Simulation summary

DFT-PBEsol run on KAuO2 (potassium aurate) [Cmcm], neutral lithium interstitial, 48-atom supercell, elemental reference states finished: formation enthalpy = -0.76 eV
DFT-HSE06 run on (010) NiHf2P surface [P2_1/m], thickness t = 7.1 Å (remark: doubtful: it includes the strain energy of another functional's geometry) finished: surface energy σ = 2.34 J/m2
DFT-r2SCAN run on NiRhV3Ta3 [R3] finished: mass density = 12.02 g/cm^3, mean nearest-neighbour (NN) spacing = 2.510 Å, a-axis length = 6.926 Å, c = 8.552 Å, avg. distance from V to its 14 NNs = 2.848 Å, avg. distance from Ta to its 14 NNs = 2.859 Å
DFT-PBEsol run on Fe2SrPAs [I4mm], tin-for-arsenic substitution, 1 out of 5 finished: substitution energy E_sub = 1.66 eV
DFT-r2SCAN run on (110) CuNi2Ru2 surface [I4/mmm], thickness t = 3.7 Å finished: E_vac − EF = 4.92 eV
DFT-r2SCAN run on Cr2MoCo5 [Cmmm] finished: avg. distance from Mo to its 12 NNs = 2.540 Å
r²SCAN+rVV10+SOC run on CoLaGe3 [I4mm], indium-for-germanium substitution (5-fold site), 1 out of 15 finished: density of states within about 0.4 eV of the Fermi energy = 0.379 states/eV per atom
DFT-r2SCAN run on Ta2SnPtSe8 [P3m1], neutral tantalum vacancy defect (site 2 of 2), 36-atom supercell, elemental reference states (remark: doubtful: it includes the strain energy of another functional's geometry) finished: formation enthalpy = 3.06 eV
r²SCAN+D3(BJ) run on BaZnTiSe4 [P4/nbm], (100) surface, 12.2 Å film finished: surface energy σ = 0.34 J/m2
PET-MAD-S 1.6 (machine-learned potential) run on In2Cu [Fm-3m] finished: vL (polycrystal) = 3.613 km s⁻¹, vt (polycrystal) = 1.916 km s⁻¹, ΘD (elastic) = 231.5 K
HSE12 run on AlCe [Cmcm] finished: density of states within about 0.2 eV of the Fermi energy = 0.243 states/eV per atom, spin polarization near the Fermi level = 19.23 %, max. atomic spin moment ms = 0.978 Bohr magnetons [observed: ordered moment 1.72 μB (for Ce, by neutron scattering, on a polycrystal)]
PBEsol+SOC run on MgCa2BaSi2O8 [P-3], sodium-for-calcium substitution, 1 out of 6 finished: total spin magnetic moment of the cell = 0.999 Bohr magnetons, max. atomic spin moment ms = 0.175 Bohr magnetons, maximum on-site orbital magnetic moment (absolute value) = 0.011 Bohr magnetons